Calculated properties

r2SCAN meta-GGA run on TlSe-type InGaSe2, -3% (100) biaxial strain finished: volume = 25 Å³/atom
DFT-LDA run on SrRuO3 (space group No. 221), at the lattice parameters of SrHfO3 finished: net magnetic moment = 0.3 μB/atom; vs observed: unstrained SrRuO3 (orthorhombic perovskite, Pnma): saturation moment per atom = 0.28 μB
SevenNet-0+D3(BJ) (machine-learned potential) run on HfZrGe2O8 (space group No. 119) finished: shear modulus (Hill average) = 80.93 GPa, Young's modulus (Hill average) = 213.8 GPa, elastic constant C11 = 354.4 GPa, elastic constant C12 = 85.80 GPa, elastic constant C13 = 129.2 GPa, elastic constant C33 = 408.1 GPa
LDA (VWN) run on ScGaO3 (space group No. 62), +0.75% [001] uniaxial strain finished: calculated smallest direct gap = 3.943 eV
DFT (PBEsol) run on La2Se2HI (space group No. 25), +1% (100) biaxial strain finished: calculated band gap = 0.2 eV
DFT (PBEsol) run on InGaAlAs3 (space group Cm), +0.5% uniaxial strain along [001] finished: volume = 24 Å³/atom
PBE0@PBE run on Ba4HfO6 (space group No. 167), +0.5% (0001) biaxial strain finished: calculated smallest direct gap = 5.366 eV
non-SCC DFTB (tight binding) run on coesite (SiO2) finished: volume = 11 Å³/atom; vs observed: volume = 11.39 Å³/atom (diffraction)